Computed values

At the SevenNet-0 (machine-learned potential) level, TaRu3O8 (R-3) shows a mean atomic volume of 10.2 Å^3/atom.

According to revTPSS, ScHfBi (P4/nmm, tetragonal) has a mean atomic volume of 23.5 Å^3/atom.

At the r²SCAN+D3(BJ) level, ZrSnSe2Te2 (P2/m, monoclinic) shows a mean atomic volume of 29.7 Å^3/atom.

At the LDA level, In3GaAs2Sb2 (Fmm2, orthorhombic) shows a mean atomic volume of 29.1 Å^3/atom.

At the HSE06 level, Mg3Lu4Al (P4/mmm, tetragonal) ((001) in-plane biaxial strain of +2.4%) shows a mean atomic volume of 25.6 Å^3/atom.

According to LDA, Ba2BiTaO6 (C2/m, monoclinic) has a mean atomic volume of 15.2 Å^3/atom.

According to HSE06, Ba3SrGe2O6 (P-3m1) (+1% biaxial strain in the (10-10) plane) has a mean atomic volume of 18.8 Å^3/atom.

According to SevenNet-0 (machine-learned potential), La4AsSe7 (P-4m2) has a mean atomic volume of 25.8 Å^3/atom.

At the r2SCAN level, CuAu2In2 (P-3m1, trigonal) shows a mean atomic volume of 19.8 Å^3/atom.

At the PBEsol level, RbCoC4O4 (I-4, tetragonal) shows a mean atomic volume of 17.8 Å^3/atom. When RbCoC4O4 (C2/c) is measured, the volume is 19.09 Å³/atom (diffraction).

According to HSE06, Rb2PbSn2Se4 (C2/m, monoclinic) has a mean atomic volume of 33.3 Å^3/atom.

At the HSE06 level, Ti6PtIn (Pm-3, cubic) (pressurized to 6 GPa) shows a mean atomic volume of 16.1 Å^3/atom.

At the MS2 level, WMoPt2 (P4/mmm, tetragonal) shows a mean atomic volume of 15.0 Å^3/atom.

According to HSE06, BaSr2Hg4 (Immm, orthorhombic) ((001) in-plane biaxial strain of -1.5%) has a mean atomic volume of 33.4 Å^3/atom.

According to r2SCAN, K5PtAgO2 (P4/mmm, tetragonal) has a mean atomic volume of 29.0 Å^3/atom.

According to rev-vdW-DF2, FeC6Ge2N6 (P-3, trigonal) (pressurized to 1 GPa) (remark: doubtful: the cells may differ in a second way, such as a distortion that only some of them made, so their differences needn't come from the stated change) has a mean atomic volume of 14.4 Å^3/atom.

According to r²SCAN+D3(BJ), TiPtS2Te2 (P2/m, monoclinic) has a mean atomic volume of 23.5 Å^3/atom.

At the PBEsol level, GaAlSTeSe (P1, triclinic) (P1-ordered, unlike-pair fraction 71%) shows a mean atomic volume of 25.9 Å^3/atom.

At the HSEsol level, LaYBi2 (P4/mmm, tetragonal) shows a mean atomic volume of 33.0 Å^3/atom.

At the HSE06+D3 level, NbOBrI2 (C2/m, monoclinic) (pressurized to 4 GPa) shows a mean atomic volume of 25.6 Å^3/atom.

At the r2SCAN level, LuNiIn2 (Cmcm, orthorhombic) ((001) in-plane biaxial strain of +2.4%) shows a mean atomic volume of 20.3 Å^3/atom.

At the r2SCAN level, HfTi2Cr2N5 (R3m) (-1.2% biaxial strain in the (10-10) plane) shows a mean atomic volume of 9.5 Å^3/atom.

At the MS-B86bl level, Ta2Co2Al (P4/mbm) (+3% biaxial strain in the (001) plane) shows a mean atomic volume of 14.6 Å^3/atom.

According to LAK, CdZn3S3Se (Amm2, orthorhombic) has a mean atomic volume of 22.6 Å^3/atom.

According to SCAN+rVV10, wurtzite zinc oxide has a mean atomic volume of 11.7 Å^3/atom. As measured, it has a volume of 11.90 Å³/atom (293 K, diffraction).

According to LDA, NpRh2Ge2 (I4/mmm, tetragonal) (uniaxially strained by +1.5% along [001]) has a mean atomic volume of 16.7 Å^3/atom.

At the MACE-MPA-0 (machine-learned potential) level, BaPbZr2O6 (Amm2, orthorhombic) shows a mean atomic volume of 15.3 Å^3/atom.

At the PET-OMAD-S (machine-learned potential) level, MgCdZnPbS4 (I-4, tetragonal) shows a mean atomic volume of 24.6 Å^3/atom.

At the SevenNet-0 (machine-learned potential) level, SrPdSb (P63/mmc) shows a mean atomic volume of 27.7 Å^3/atom.

According to PET-MAD-S 1.6 (machine-learned potential), LiBi2NbO6 (R3, rhombohedral) (R3-ordered, unlike-pair fraction 71%) (remark: doubtful: a label or description may not fit the structure that was computed) has a mean atomic volume of 13.4 Å^3/atom.

At the TM level, Zn3As2 (R-3c) shows a mean atomic volume of 17.8 Å^3/atom. Experiment gives Zn3As2 (Pn-3m) a volume of 19.61 Å³/atom (diffraction).

At the PBEsol level, SnC (P21/m) (at 2.5 GPa) shows a mean atomic volume of 15.5 Å^3/atom.